First-principles data

Calculations on tetragonal LaC2 [I4/mmm] (at 4 GPa) with PBEsol yield a cell parameter a of 3.835 Å, a unit-cell parameter c of 6.476 Å, a theoretical density of 5.681 g cm⁻³, a mean nearest-neighbour distance of 1.726 Å, a shortest C nearest-neighbour distance of 1.293 Å and a d_max from C to its first coordination shell of 1.293 Å. In the lab, LaC2 (I4/mmm) at ambient pressure shows a = 3.934, c = 6.572 Å (diffraction) and a density of 5.35 g/cm³ (293 K). With PBEsol, we obtain for InN (+3.6% axial strain in the [11-20] direction) a cell parameter a of 3.525 Å, a unit-cell parameter c of 5.652 Å, a theoretical density of 6.868 g cm⁻³, a mean nearest-neighbour distance of 2.159 Å, a shortest In nearest-neighbour distance of 2.159 Å and a d_max from In to its first coordination shell of 2.167 Å. As measured, InN (hexagonal, P63mc) has a = 3.548 Å (unstrained). As measured, unstrained InN (hexagonal, P63mc) has a density of 6.88 g/cm³ (298 K). Calculations on zinc-blende ZnS (at 2.5 gigapascals) with PBEsol yield a cell parameter a of 5.300 Å, a theoretical density of 4.348 g cm⁻³, a mean nearest-neighbour distance of 2.295 Å, a shortest S nearest-neighbour distance of 2.295 Å, a d_max from S to its first coordination shell of 2.295 Å and a ΔV/V0 of -2.859 %. In experiments on ZnS (cubic, F-43m) at ambient pressure, a = 5.41 Å (300 K). In experiments on ZnS (β (cubic), F-43m) at ambient pressure, the density is 4.1 g/cm³ (theoretical density). Calculations on K2S [Fm-3m, cubic] with PBEsol yield a cell parameter a of 7.310 Å, a theoretical density of 1.875 g cm⁻³, a mean nearest-neighbour distance of 3.165 Å and an average nearest-neighbor distance around S (CN = 8) of 3.165 Å. As measured, K2S (Fm-3m) has a = 7.39 Å (fluorite, X-ray diffraction) and a density of 1.81 g/cm³ (287 K). Calculations on zinc-blende BP [F-43m] with PBEsol yield a cell parameter a of 4.521 Å, a theoretical density of 3.004 g cm⁻³, a mean nearest-neighbour distance of 1.957 Å and an average nearest-neighbor distance around P (CN = 4) of 1.957 Å. In the lab, it shows a = 4.537 Å (zincblende, 77 K) and a density of 2.9 g/cm³ (cubic, 298 K). With r2SCAN, we obtain for K2NiF4-type Cs2CdCl4 [I4/mmm, tetragonal] a cell parameter a of 5.288 Å, a unit-cell parameter c of 17.00 Å, a theoretical density of 3.634 g cm⁻³ and a mean nearest-neighbour distance of 2.869 Å. Measurements on it find a = 5.26, c = 16.88 Å (diffraction). With PBEsol, we obtain for Nb2AlC MAX phase [P63/mmc] (at 4 GPa) a cell parameter a of 3.070 Å, a unit-cell parameter c of 13.75 Å, a theoretical density of 6.654 g cm⁻³, a mean nearest-neighbour distance of 2.327 Å, a shortest C nearest-neighbour distance of 2.160 Å and a d_max from C to its first coordination shell of 2.160 Å. Experiment gives Nb2AlC (P63/mmc) at ambient pressure a = 3.107, c = 13.888 Å (polycrystal, aluminium-poor samples) and a density of 6.5 g/cm³. With r2SCAN, we obtain for LaAuGe [P63mc, hexagonal] (under biaxial strain of +0.75% in the (0001) plane) a cell parameter a of 4.524 Å, a unit-cell parameter c of 8.142 Å, a theoretical density of 9.401 g cm⁻³, a mean nearest-neighbour distance of 2.817 Å, a shortest Au nearest-neighbour distance of 2.628 Å and a d_max from Au to its first coordination shell of 2.628 Å. In the lab, unstrained LaAuGe (P63mc) shows a = 4.462, c = 8.161 Å (diffraction). Calculations on GaBP2 [P3m1] with PBEsol yield a cell parameter a of 3.488 Å, a unit-cell parameter c of 5.907 Å, a theoretical density of 3.801 g cm⁻³ and a mean nearest-neighbour distance of 2.074 Å. With PBEsol, we obtain for Li2CN2 [I4/mmm, tetragonal] a cell parameter a of 3.656 Å, a unit-cell parameter c of 8.704 Å, a theoretical density of 1.539 g cm⁻³ and a mean nearest-neighbour distance of 1.563 Å. Measurements on it find a = 3.687, c = 8.668 Å (X-ray diffraction) and a density of 1.51 g/cm³ (tetragonal). With PBEsol, we obtain for SrAlSiH [P3m1, trigonal] (under biaxial strain of -0.75% in the (0001) plane) a cell parameter a of 4.172 Å, a unit-cell parameter c of 4.818 Å, a theoretical density of 3.285 g cm⁻³, a mean nearest-neighbour distance of 2.105 Å, a shortest Al nearest-neighbour distance of 1.761 Å and a d_max from Al to its first coordination shell of 1.761 Å. Experiment gives unstrained SrAlSiH (P3m1) a = 4.214, c = 4.952 Å (powder). With PBEsol, we obtain for TiRu2Al [P4/mmm, tetragonal] a cell parameter a of 4.237 Å, a unit-cell parameter c of 3.037 Å, a theoretical density of 8.438 g cm⁻³ and a mean nearest-neighbour distance of 2.606 Å. With r2SCAN, we obtain for α-BeSO4 a cell parameter a of 4.492 Å, a unit-cell parameter c of 6.911 Å, a theoretical density of 2.502 g cm⁻³ and a mean nearest-neighbour distance of 1.493 Å. Experimentally, it has a = 4.49, c = 6.9 Å (diffraction) and a density of 2.443 g/cm³ (tetragonal, 298 K). Calculations on HfTa2C3 [I4/mmm, tetragonal] with PBEsol yield a cell parameter a of 3.177 Å, a unit-cell parameter c of 13.46 Å, a theoretical density of 14.09 g cm⁻³ and a mean nearest-neighbour distance of 2.228 Å. With PBEsol, we obtain for LiF (under biaxial strain of -2% in the (111) plane) a cell parameter a of 3.961 Å, a theoretical density of 2.773 g cm⁻³, a mean nearest-neighbour distance of 1.981 Å, a shortest F nearest-neighbour distance of 1.981 Å, a d_max from F to its first coordination shell of 1.981 Å and a relative change in the (111) interplanar spacing of 0.844 %. As measured, unstrained LiF (Fm-3m) has a = 4.017 Å. As measured, unstrained LiF (NaCl type, Fm-3m) has a density of 2.64 g/cm³. With PBEsol, we obtain for B3 ZnO (at 12 gigapascals) a cell parameter a of 4.446 Å, a theoretical density of 6.150 g cm⁻³, a mean nearest-neighbour distance of 1.925 Å, a shortest O nearest-neighbour distance of 1.925 Å, a d_max from O to its first coordination shell of 1.925 Å and a ΔV/V0 of -6.742 %. Measurements on ZnO (P63mc) at ambient pressure find a density of 5.6 g/cm³ (pigment). Measurements on ZnO (zinc blende, F-43m) at ambient pressure find a = 4.463 Å. With PBEsol, we obtain for rhombohedral AlF3 a cell parameter a of 4.946 Å, a unit-cell parameter c of 12.51 Å, a theoretical density of 3.157 g cm⁻³, a mean nearest-neighbour distance of 1.808 Å and an average nearest-neighbor distance around Al (CN = 6) of 1.808 Å. In the lab, it shows a = 4.925, c = 12.448 Å (diffraction) and a density of 3.07 g/cm³ (288 to 298 K). Calculations on perovskite KMgF3 [Pm-3m] with PBEsol yield a cell parameter a of 3.992 Å, a theoretical density of 3.144 g cm⁻³, a mean nearest-neighbour distance of 2.161 Å, a shortest Mg nearest-neighbour distance of 1.996 Å and a d_max from Mg to its first coordination shell of 1.996 Å. In experiments on it, a = 3.978 Å and the density is 3.151 g/cm³ (perovskite, single crystal, 298 K, bulk density). With PBEsol, we obtain for rock-salt BaSe [Fm-3m, cubic] (at 8 gigapascals) a cell parameter a of 6.258 Å, a theoretical density of 5.863 g cm⁻³, a mean nearest-neighbour distance of 3.129 Å, a shortest Se nearest-neighbour distance of 3.129 Å, a d_max from Se to its first coordination shell of 3.129 Å and a ΔV/V0 of -13.41 %. In experiments on BaSe (B1, Fm-3m) at ambient pressure, the density is 5.02 g/cm³. In experiments on BaSe (cubic, Fm-3m) at ambient pressure, a = 6.633 Å. With PBEsol, we obtain for hexagonal La2O3 [P-3m1, trigonal] a cell parameter a of 3.905 Å, a unit-cell parameter c of 6.036 Å, a theoretical density of 6.789 g cm⁻³, a mean nearest-neighbour distance of 2.418 Å, a shortest O nearest-neighbour distance of 2.348 Å and a d_max from O to its first coordination shell of 2.697 Å. In the lab, it shows a = 3.935, c = 6.128 Å and a density of 6.51 g/cm³ (theoretical full density). Calculations on NiAs-type ScTe with PBEsol yield a cell parameter a of 4.042 Å, a unit-cell parameter c of 6.939 Å, a theoretical density of 5.836 g cm⁻³, a mean nearest-neighbour distance of 2.908 Å, a shortest Te nearest-neighbour distance of 2.908 Å and a d_max from Te to its first coordination shell of 2.908 Å. As measured, ScTe (P63/mmc) has a = 4.13, c = 6.749 Å (NiAs type) and a density of 5.65 g/cm³ (hexagonal, 298 K). Calculations on ZnAl2O4 spinel [Fd-3m, cubic] (at 6 gigapascals) with PBEsol yield a cell parameter a of 8.024 Å, a theoretical density of 4.715 g cm⁻³, a mean nearest-neighbour distance of 1.906 Å, a shortest Al nearest-neighbour distance of 1.902 Å, a d_max from Al to its first coordination shell of 1.902 Å and a ΔV/V0 of -2.741 %. As measured, ZnAl2O4 (gahnite (spinel), Fd-3m) at ambient pressure has a = 8.101 Å. As measured, ZnAl2O4 (gahnite, Fd-3m) at ambient pressure has a density of 4.62 g/cm³ (298 K). Calculations on D022 VAl3 [I4/mmm] (-0.8% uniaxial strain along [110]) with PBEsol yield a cell parameter a of 3.724 Å, a unit-cell parameter c of 8.257 Å, a theoretical density of 3.825 g cm⁻³, a mean nearest-neighbour distance of 2.622 Å, a shortest V nearest-neighbour distance of 2.622 Å and a d_max from V to its first coordination shell of 2.780 Å. As measured, unstrained VAl3 (I4/mmm) has a = 3.777, c = 8.324 Å (powder X-ray diffraction). Calculations on rhombohedral GeTe (under biaxial strain of +0.8% in the (0001) plane) with r2SCAN yield a cell parameter a of 4.220 Å, a unit-cell parameter c of 10.92 Å, a theoretical density of 5.920 g cm⁻³, a mean nearest-neighbour distance of 2.827 Å, a shortest Ge nearest-neighbour distance of 2.827 Å and a d_max from Ge to its first coordination shell of 3.287 Å. In the lab, unstrained GeTe (R3m) shows a = 4.163 Å (powder X-ray diffraction) and a density of 6.14 g/cm³.